Within r2SCAN meta-GGA, the (331) surface of HfNi5 in F-43m is found to have an E_surf of 2.56 J/m^2.
The (010) surface of SrLa3Cr2Ru2O12 in P1 was studied in r2SCAN meta-GGA, where its E_surf equals 1.40 J/m^2.
The (110) face of tetragonal Ge2SiO6 in #136 was studied in r2SCAN meta-GGA, where its E_surf equals 1.20 J/m^2.
Within r2SCAN+rVV10, monoclinic strontium tellurite (SrTeO3) in #11 is found to have a V/N of 16.2 Å3/atom. As measured, SrTeO3 (C2) has a volume of 17.89 Å³/atom (295 K, diffraction).
Within r2SCAN meta-GGA, hexagonal Eu3F7 in #176 (remark: the magnetic order is undecided) is found to have a net magnetic moment μ of 2.00 μ_B/atom.
tetragonal NaHf2Al7Si in #129 was studied in r2SCAN meta-GGA, where its incompressibility equals 73 GPa.
Within r2SCANh, monoclinic Ag15Pd2Ir15S32 in #6 is found to have a calculated band-gap energy of 1.12 eV.
Within r2SCAN meta-GGA, Pt2Tl3Sn in Pn-3m is found to have a shear modulus of 22 GPa and a Young's modulus of 61 GPa.
Within HSE06 hybrid DFT, orthorhombic CsCuAl2Te4 in #46 is found to have a calculated smallest direct gap of 2.57 eV.
rhombohedral KIn5Sb5 in #166 was studied in r2SCAN+rVV10, where its net magnetic moment μ equals 0.00 μ_B/atom.
monoclinic NaLiCdSnS4 in #10 was studied in HSE06+D3, where its net magnetic moment μ equals 0.00 μ_B/atom.
Within r2SCAN meta-GGA, tetragonal HfTaN in #129 is found to have an E_f of -1.23 eV/atom.
Within HSE06 hybrid DFT, rhombohedral CaCdO2 in #166 is found to have a calculated band-gap energy of 3.36 eV. In experiments on Cd0.5Ca0.5O (alloy, Fm-3m), the optical gap is 2.83 eV.
ilmenite cadmium metastannate was studied in HSE06 hybrid DFT, where its E_f equals -1.46 eV/atom.
Within vdW-DF3-opt2, monoclinic W3Se2S4 in #8 is found to have an E_f of -0.79 eV/atom.
Within GGA-PBEsol, the (0001) face of rhombohedral YHf6N9 in #148 (remark: may be polar) is found to have an E_surf of 1.89 J/m^2.
orthorhombic sodium molybdate (Na2MoO4) in #62 was studied in r2SCAN meta-GGA, where its E_f equals -2.21 eV/atom. Measurements on Na2MoO4 (Fd-3m) find a formation enthalpy of -368 kcal/mol, or -2.28 eV/atom (298 K).
The (311) surface of Bi2O5 in C2/c was studied in r2SCAN meta-GGA, where its E_surf equals 0.42 J/m^2.
The (130) face of monoclinic Mg5InRhSn11O30 in #8 was studied in r2SCAN meta-GGA, where its E_surf equals 0.91 J/m^2.
wadeite-type Rb2HfSi3O9 was studied in r2SCAN meta-GGA, where its self-trapping energy EST of a hole equals 0.85 eV and its single-particle level of the hole polaron measured from the VBM equals 2.27 eV.
2H-cuprous aluminate was studied in GGA-PBEsol, where its shear modulus equals 83 GPa and its Young's modulus equals 217 GPa.
The (011) face of monoclinic KLaSiO4 in #14 was studied in r2SCAN meta-GGA (remark: on (011), next to K, La and O), where its kinetic barrier to dissociative adsorption of H2 gas with the r2SCAN meta-GGA equals 0.34 eV, its energy barrier for H2 dissociation from the molecularly adsorbed state (r²SCAN) equals 0.44 eV and its ETS for H2 dissociation in r2SCAN equals 0.34 eV.
NaBa3SiS3 in I-43m was studied in r2SCAN meta-GGA, where its shear modulus equals 20 GPa and its Young's modulus equals 50 GPa.
cubic CuCd26Se26I in #216 was studied in HSEsol, where its net magnetic moment μ equals 0.00 μ_B/atom.
Within r2SCAN meta-GGA, the (111) surface of SrIr4Zn8 in I4/mmm is found to have an E_surf of 1.41 J/m^2.
Within r2SCAN+rVV10, La3CuSnSe7 in P63 is found to have a V/N of 26.2 Å3/atom.
triclinic Ni7Al2O10 in #2 was studied in r2SCAN+U, where its shear modulus equals 110 GPa and its Young's modulus equals 277 GPa.
orthorhombic MoB2O6 in #57 was studied in r2SCAN+rVV10, where its γ (most stable face and termination) equals 0.27 J/m^2.
Hg9Cd9Zn2Te4S16 in P2 was studied in r2SCAN+rVV10, where its shear modulus equals 16 GPa and its Young's modulus equals 43 GPa.
NiAs-type beryllium telluride was studied in r2SCAN+rVV10, where its E_f equals 0.08 eV/atom.
orthorhombic Li14MnN5 in #65 was studied in r2SCAN meta-GGA, where its net magnetic moment μ equals 0.00 μ_B/atom.
Within GGA-PBEsol, Ta3Si in P42/n is found to have an E_f of -0.47 eV/atom. When Ta3Si (P42/n) is measured, the formation enthalpy is -36.9 kcal/mol, or -0.4 eV/atom (298 K).